First-principles data

| compound | space group | system | experimental value | theory | remark | result |
|---|---|---|---|---|---|---|
| beta-indium(II) selenide | P6_3/mmc, No. 194 | As on the Se site (As_Se), site fraction 1/16 | - | DFT (LDA) | - | theoretical gap between filled and empty levels 0.000 eV |
| TaVN2 | Imm2 | (100) surface, 7.1 Å film | - | DFT-r2SCAN | doubtful: it includes the strain energy of another functional's geometry | surface energy 3.42 J/m² |
| cubic dititanium carbide | Fd-3m, No. 227 | neutral O interstitial (O_i), 24-atom cell, C-rich growth conditions | - | DFT-r2SCAN | - | formation energy -6.15 eV |
| aluminium antimonide | - | - | bulk modulus 58.2 GPa (zincblende) | DFT (LDA) | - | bulk modulus 56 GPa |
| 2H-plumbous iodide | - | 2D sheet, 3-layer | - | r2SCAN+rVV10 | - | electron affinity 3.76 eV |
| PtS2 | Pnnm | (001) surface, 5.5 Å film | - | DFT-PBEsol | - | mean distance to the nearest neighbour 2.171 Å; distance between the film's outermost nuclei 3.529 Å; shortest distance between two atoms 2.091 Å |
| rhombohedral TiBiSc2O6 | R3, No. 146 | - | - | DFT-PBEsol | - | volume 12.3 Å³ per atom |
| monoclinic Ga2AlB2P5 | Cm, No. 8 | - | - | DFT-PBE | - | lattice constant a 6.276 Å; lattice constant b 3.625 Å; lattice constant c 15.16 Å |
| Sc3BiO6 | R3 | neutral Sc-on-Bi antisite, 40-atom cell, from the pure elements | - | PET-OMat-S+D3(BJ) (machine-learned potential) | - | formation energy -5.58 eV |
| orthorhombic Ga2AlPAs2(010) | Imm2, No. 44 | 12.0-Å-thick slab | - | DFT-PBE | - | electron affinity 4.11 eV |
| β-zirconium chloronitride | - | - | volume 17.29 Å³/atom (diffraction) | r2SCAN+rVV10 | - | volume 17.3 Å³ per atom |
| hexagonal LiC6 | P6/mmm, No. 191 | - | - | DFT-PBEsol | - | formation energy -0.05 eV per atom |
| ZrSn2PtSe8 | P2/m | sheet, 2 layers | - | DFT (LDA) | - | theoretical smallest direct gap 0.409 eV |
| tetragonal tungsten digermanide | I4/mmm, No. 139 | - | - | DFT-PBE | - | volume 15.6 Å³ per atom |
| InBi | - | (100) film, about 12 Å thick | - | DFT-PBE | - | lattice constant a 4.961 Å; lattice constant b 5.087 Å; mean distance to the nearest neighbour 3.226 Å; height between the outermost atoms 9.946 Å |
| trigonal In2GaN3 | P3m1, No. 156 | neutral vacant N site (Va_N) (site 2 of 6), 36-atom supercell, referenced to the pure elements | - | AM05 | doubtful: it includes the strain energy of another functional's geometry | formation energy 1.37 eV |
| monoclinic tetraaluminium tricarbide | C2/m, No. 12 | Zn on the Al site (Zn_Al) (site 1 of 2), 1-in-16 doping, with +1.2% equibiaxial strain parallel to (11-20) | - | DFT-PBE | - | lattice constant a 5.879 Å; lattice constant b 3.344 Å; lattice constant c 8.698 Å; mean distance from the doped site to its 4 nearest neighbours 2.104 Å; change in volume per atom 0.027 % |
| B1 manganous oxide | - | - | - | DFT-PBE | not the ground state | magnetic moment 2.39 μB per atom |
| tetragonal hafnium germanate | I4_1/a, No. 88 | neutral vacant Hf site (Va_Hf), 24-atom supercell, referenced to the pure elements | - | DFT-PBEsol | - | formation energy 15.83 eV |
| L12 FeNi3 | Pm-3m | - | - | EAM (force field) | doubtful: the cell and its end members may not have kept one structure | energy of mixing from Ni and Fe in the Fm-3m structure -4.214 meV/atom |
| chalcopyrite magnesium germanium diphosphide | - | - | - | PET-MAD-S 1.6 (machine-learned potential) | - | volume 22.2 Å³ per atom |
| beta-trigermanium tetranitride(0001) | P6_3/m, No. 176 | 6.2-Å-thick slab | - | DFT-PBE | - | mean distance to the nearest neighbour 1.797 Å; distance between the film's outermost nuclei 5.285 Å; shortest distance between two atoms 1.744 Å |
| GaAl6Sb7 | I-4m2 | neutral Sb vacancy (site 1 of 4), 28-atom cell, from the pure elements | - | DFT-PBEsol | - | formation energy 2.65 eV |
| portlandite (CaH2O2) | - | 2D sheet, 3-layer | - | r2SCAN+D3(BJ) | - | cleavage energy 0.53 J/m² |
| HfZr2CN2 | P-3m1 | S substituting for C, 1 in 4 | - | RPBE | doubtful: it includes the strain energy of another functional's geometry | substitution energy 0.61 eV |
| InGa3TeSe3 | P3m1 | - | - | PBE+D3 | - | theoretical widest gap near the Fermi level 0.247 eV; theoretical gap between filled and empty levels 0.247 eV |
| orthorhombic diindium trioxide | Pbcn, No. 60 | - | In2O3 (Ia-3): formation enthalpy -221.3 kcal/mol (298 K) | DFT-PBE | doubtful: it includes the strain energy of another functional's geometry | formation energy -1.47 eV per atom |
| monoclinic Mg2CdZnO4 | Pm, No. 6 | - | - | WC | - | electron effective mass 0.24 electron masses |
| In2CTe | R3m | (11-20) surface, 6.0 Å film | - | DFT-PBE | - | electron affinity 4.36 eV |
| hexagonal ThRhAl(10-10) | P-62m, No. 189 | 12.3-Å-thick slab | - | DFT-r2SCAN | - | surface energy 1.54 J/m² |
| C54 TiSi2 | Fddd | Sb substituting for Si, under +2.4% of biaxial strain in the (001) plane, 4.17% Sb | - | DFT-PBE | - | density of states within about 0.4 eV of the Fermi level 0.352 states/eV per atom |
| Au4AsP5 | Cm | - | - | DFT-PBEsol | - | formation energy -0.11 eV per atom |